{"formula": "ThPoO", "sg": "P4/nmm", "xc": "r2SCAN", "calculated minimum direct band gap [eV]": 0.96}
{"formula": "Li2HfN2", "sg": "P-3m1", "xc": "HSE06", "calculated minimum direct band gap [eV]": 3.86}
{"formula": "BaCdZnO3", "sg": "Imm2", "xc": "HSE06", "calculated minimum direct band gap [eV]": 2.88}
{"formula": "NaCl-type thulium nitride", "xc": "HSE06", "remark": "4f levels left out", "calculated minimum direct band gap [eV]": 1.52}
{"formula": "K2NiF4-type rubidium tetrafluorozincate", "sg": "I4/mmm", "xc": "HSE06", "calculated minimum direct band gap [eV]": 7.95}
{"formula": "CsK3S4", "sg": "P-3m1", "xc": "HSE06", "calculated minimum direct band gap [eV]": 2.57}
{"formula": "La2GeI2", "sg": "P-3m1", "xc": "HSE06", "calculated minimum direct band gap [eV]": 0.74}
{"formula": "NaMgH3 (sodium magnesium hydride)", "sg": "R-3", "xc": "HSE06", "calculated minimum direct band gap [eV]": 5.07}
{"formula": "Ce4H(NH2)3N4", "sg": "Cm", "xc": "HSE06", "calculated minimum direct band gap [eV]": 2.64}
{"formula": "CuSbS2 (copper antimony disulfide)", "sg": "C2/m", "xc": "PBE", "calculated minimum direct band gap [eV]": 0.76, "measured": "CuSbS2 (phase not stated): smallest direct gap = 1.69 eV (4 K, optical absorption)"}
{"formula": "Tl2AgPS4", "sg": "C222", "xc": "HSE06", "calculated minimum direct band gap [eV]": 2.36}
{"formula": "LiCl·H2O", "sg": "Pmma", "xc": "r2SCAN", "calculated minimum direct band gap [eV]": 6.12}
{"formula": "MgCoAlO4", "sg": "Imma", "xc": "r2SCAN", "calculated minimum direct band gap [eV]": 1.83}
{"formula": "Ca2Zr5N8", "sg": "C2/m", "xc": "HSE06", "calculated minimum direct band gap [eV]": 0.25}
{"formula": "InSbO4 (indium antimonate)", "sg": "P21/c", "xc": "HSE06", "calculated minimum direct band gap [eV]": 2.81}
{"formula": "Ba3Sb2O3", "sg": "R-3", "xc": "HSE06", "calculated minimum direct band gap [eV]": 1.73}
{"formula": "marshite (copper iodide)", "xc": "PBE0", "calculated minimum direct band gap [eV]": 3.27, "density [g cm⁻³]": 5.60, "measured": "band gap = 3.1 eV (approximate value), density = 5.62 g/cm³ (marshite, 298 K)"}
{"formula": "chalcopyrite zinc silicon phosphide", "xc": "HSE06", "calculated minimum direct band gap [eV]": 2.00, "measured": "smallest direct gap = 3.03 eV (80 K, thermoreflection)"}
{"formula": "Cd3O2Cl2", "sg": "P21/c", "xc": "HSE06", "calculated minimum direct band gap [eV]": 2.82}
{"formula": "Ca3AlP3", "sg": "Pnma", "xc": "HSE06", "calculated minimum direct band gap [eV]": 1.56}
{"formula": "K2SrBr4", "sg": "I-42d", "xc": "HSE06", "calculated minimum direct band gap [eV]": 5.43}
{"formula": "LiSr2IO6", "sg": "C2/m", "xc": "HSE06", "calculated minimum direct band gap [eV]": 4.69}
{"formula": "Ba3Tm2O5Cl2", "sg": "I4/mmm", "xc": "HSE06", "remark": "4f levels left out", "calculated minimum direct band gap [eV]": 5.20}
{"formula": "CsAu(IO3)4", "sg": "C2", "xc": "HSE06", "calculated minimum direct band gap [eV]": 3.71, "measured": "band gap = 2.6 eV"}